First-principles data

Ga3 Hf4 Mn1 in #25 was studied in r2SCAN meta-GGA, where its volume equals 18.4 Å3/atom. C₁₇H₁₉N in #2 was studied in r²SCAN+rVV10, where its volume equals 8.6 Å3/atom. Eu2 Li1 O4 Sm1 in #62 was studied in r2SCAN meta-GGA, where its volume equals 14.2 Å3/atom. Co2 Nb1 Ta1 in #11 was studied in r2SCAN meta-GGA, where its volume equals 14.3 Å3/atom. Within r2SCAN meta-GGA, Ga4 Ti5 in #193 is found to have a volume of 16.0 Å3/atom. Experiment gives it a volume of 16.21 Å³/atom (diffraction). Tb6Ni2Sn in Immm was studied in r2SCAN meta-GGA, where its volume equals 25.6 Å3/atom. As2 Sb3 Te1 Y6 in #12 was studied in r²SCAN+rVV10, where its volume equals 27.7 Å3/atom. Within r2SCAN meta-GGA, Al3 La1 Pd2 in #63 is found to have a volume of 19.0 Å3/atom. Experimentally, Al3 La1 Pd2 (P6/mmm) has a volume of 18.51 Å³/atom (diffraction). Within r²SCAN+rVV10, Na2 Sb1 Se4 Tl1 in #119 is found to have a volume of 24.5 Å3/atom. Rh4 Sc5 Sn1 in #123 was studied in r2SCAN meta-GGA, where its volume equals 17.9 Å3/atom. Within r²SCAN+U, H2 Li3 O16 P4 V2 in #1 is found to have a volume of 10.2 Å3/atom. Within r2SCAN meta-GGA, Ce1 Co2 P2 Pa1 in #164 is found to have a volume of 17.0 Å3/atom. Al1 Cr4 Ta1 in #216 was studied in r2SCAN meta-GGA, where its volume equals 13.1 Å3/atom. Within r²SCAN+rVV10, RhTe2Br in C2/m is found to have a volume of 27.2 Å3/atom. Bi4 Pt1 Rh3 in #10 was studied in r2SCAN meta-GGA, where its volume equals 21.5 Å3/atom. Within r2SCAN meta-GGA, Cu1 Hf1 Zn2 in #216 is found to have a volume of 14.9 Å3/atom. Within r²SCAN+rVV10, Ag1 Te2 Y1 in #156 is found to have a volume of 31.3 Å3/atom. Ga1 Pt1 V2 in #123 was studied in r2SCAN meta-GGA, where its volume equals 14.3 Å3/atom. Within r²SCAN+U, Ba1 F6 Fe1 in #139 is found to have a volume of 21.6 Å3/atom. Cl2 P1 Rh1 in #156 was studied in r²SCAN+rVV10, where its volume equals 19.7 Å3/atom. Within r2SCAN meta-GGA, Ag1 Al3 in #59 is found to have a volume of 16.2 Å3/atom. Within r2SCAN meta-GGA, C2 P1 S1 Zr4 in #187 is found to have a volume of 15.7 Å3/atom. Within r2SCAN meta-GGA, Ag5 In2 O6 in #162 is found to have a volume of 14.1 Å3/atom. Ca1 Ga1 Rh1 Sr1 in #160 was studied in r²SCAN+rVV10, where its volume equals 30.1 Å3/atom.